First-principles data

We ran LDA on BaAs2 (P6/mmm) and found that its enthalpy of formation is -0.79 eV per atom.

When B2 AuZn (Pm-3m) is calculated with PBEsol, the average DOS within approximately ±0.2 eV of the Fermi level is 0.232 states/eV per atom, the mean Fermi velocity ⟨v_F⟩ is 14.83 10⁵ m/s and the melting temperature T_m is 823.2 K. Experimentally, AuZn (Pm-3m) has a melting point of 744 °C, or 1017 K.

We ran PBEsol on InAlAsSb (R3m) (remark: doubtful) and found that its average DOS within approximately ±0.2 eV of the Fermi level is 0.046 states/eV per atom.

We ran r2SCAN+D4 on Ga2BP3 (Imm2) and found that its atomic volume is 16.9 Å3/atom.

When Al2PAs (R3m) is calculated with PBE (remark: without LO-TO splitting), the highest-frequency Γ mode without LO–TO splitting is 408 cm⁻¹.

We ran PBEsol on Ti3NiO6 (R3) (remark: doubtful: it includes the strain energy of another functional's geometry) and found that its enthalpy of formation is -2.57 eV per atom.

We ran HSE06@PBE on WMoO6 (P4mm) (-0.75% biaxial strain parallel to (001)) and found that its calculated bandgap energy is 1.78 eV.

When cerium hexaboride (Pm-3m) (ε_[111] = +0.5%, uniaxial) is calculated with LDA (remark: doubtful), the average DOS within approximately ±0.2 eV of the Fermi level is 0.769 states/eV per atom and the DOS spin polarization near E_F is 61.45 %.

We ran PBE+U on K2Fe6O7 (Pnnm) and found that its unit cell dimension a is 10.81 Å, its unit cell dimension b is 10.86 Å and its unit-cell parameter c is 3.661 Å.

When PZT 50/50 (P4mm) is calculated with GW (G0W0@PBE), the calculated bandgap energy is 2.92 eV.

We ran PBEsol on SiGe (R3m) and found that its mass density is 3.941 g/cm³, its ⟨d_NN⟩ is 2.395 Å, its unit cell dimension a is 3.912 Å, its unit-cell parameter c is 86.48 Å and its average Ge-site bond length (4 nearest neighbors) is 2.398 Å.

When palladium diselenide (Pa-3) (under uniaxial strain of +2.4% in the [001] direction, other dimensions fixed) is calculated with rev-vdW-DF2, the average DOS within approximately ±0.4 eV of the Fermi level is 0.568 states/eV per atom, the total energy per atom referenced to zero strain is 3.380 meV atom⁻¹ and the σ_uniaxial (tensile > 0) is 2.209 GPa.

We ran PBE on HfTi2GeO8 (P2/m) and found that its unit cell dimension a is 4.644 Å, its unit cell dimension b is 3.034 Å, its unit-cell parameter c is 9.323 Å, its mass density is 6.001 g/cm³, its ⟨d_NN⟩ is 1.962 Å and its lattice angle β of the conventional cell is 90.28 degrees.

When PbSi5C4Ge2 (P3m1) is calculated with PBEsol, the average DOS within approximately ±0.4 eV of the Fermi level is 0.240 states/eV per atom.

When Pb2SSe (R-3m) is calculated with PW91, the calculated minimum direct band gap is 0.574 eV. Measurements on PbS0.5Se0.5 (alloy, Fm-3m) find a band gap of 0.33 eV (300 K).

When ScIn3N4 (Pm-3m) (-1.5% biaxial strain parallel to (001)) is calculated with PBEsol, the atomic volume is 12.1 Å3/atom.

We ran PBE on TiSiC2 (P3m1) (ε_[1-100] = +4.5%, uniaxial) and found that its atomic volume is 12.1 Å3/atom.

We ran SCC-DFTB (tight binding) on silicon-III and found that its VRH shear modulus G is 59.27 GPa, its VRH Young's modulus is 148.6 GPa, its energy relative to the C2/m phase is 104.9 meV atom⁻¹, its isotropic Poisson ratio (VRH) is 0.254, its estimated Vickers hardness (empirical correlation) is 8.949 GPa and its v_L (polycrystal) is 8.447 km/s. Experimentally, Si (Fd-3m) has a shear modulus of 68.9 GPa, a Young's modulus of 160 GPa (roughly), a microindentation hardness of 1150 kgf/mm² and a longitudinal speed of sound of 8.43 km/s (approximate). Experimentally, Si (cubic, Fd-3m) has a Poisson's ratio of 0.28.

When GaB3N2P2 (P3m1) is calculated with PBE, the m_h* (harmonic average over directions) is 0.397 m0.

When Ni3Pd (P63/mmc) is calculated with SCAN, the net magnetization is 0.73 μB/atom. Measurements on Ni0.75Pd0.25 (alloy, Fm-3m) find a saturation moment per atom of 0.59 μB.

When IrNiSi (F-43m) is calculated with LDA, the average DOS within approximately ±0.2 eV of the Fermi level is 0.773 states/eV per atom and the mean Fermi velocity ⟨v_F⟩ is 3.764 10⁵ m/s.

We ran PBEsol on NbNiGe2Si2 (C2) and found that its average Nb-site bond length (14 nearest neighbors) is 2.849 Å.

We ran PET-OMat-S+D3(BJ) (machine-learned potential) on 19H-silicon carbide (P3m1) (+2% biaxial strain parallel to (10-10)) and found that its total energy per atom referenced to zero strain is 13.59 meV atom⁻¹ and its average in-plane normal stress (+ tensile, − compressive) is 10.27 GPa.

We ran PBEsol on Pb3PSb (P2) (atomic ordering with Pmm2 symmetry) and found that its atomic volume is 33.7 Å3/atom.

We ran rVV10 on GeBi2Te4 (R-3m) (-1% biaxial strain parallel to (0001)) and found that its atomic volume is 33.6 Å3/atom. In experiments on unstrained GeBi2Te4 (R-3m), the volume is 29.61 Å³/atom (diffraction).

When fluorite calcium fluoride is calculated with SCAN, the atomic volume is 13.3 Å3/atom. When CaF2 (Fm-3m) is measured, the volume is 13.59 Å³/atom (diffraction).

We ran PBEsol on HfTi2N3 (P21/m) and found that its average DOS within approximately ±0.4 eV of the Fermi level is 0.397 states/eV per atom.

We ran r2SCAN on Ba4BiSb (I4mm) (-2% biaxial strain in the (001) plane) and found that its total energy per atom referenced to zero strain is 5.664 meV atom⁻¹ and its average in-plane normal stress (+ tensile, − compressive) is -0.960 GPa.

We ran PBEsol on CoNiCu (Cm) (under uniaxial strain of -3% in the [010] direction, other dimensions fixed) and found that its ⟨d_NN⟩ is 2.383 Å, its minimum first-shell distance around Co is 2.379 Å and its first-shell Co bond distance (max.) is 2.510 Å.

When GeBi2Sb2Te7 (P-3m1) is calculated with rev-vdW-DF2, the atomic volume is 32.4 Å3/atom.

We ran HSE06@PBE on InGaAlP3 (Imm2) and found that its calculated minimum direct band gap is 2.280 eV.

We ran LDA on ZnPbO2 (P4mm) (remark: doubtful: it relaxed to a cell whose proportions differ from the given one's by over 8%) and found that its enthalpy of formation is -1.28 eV per atom.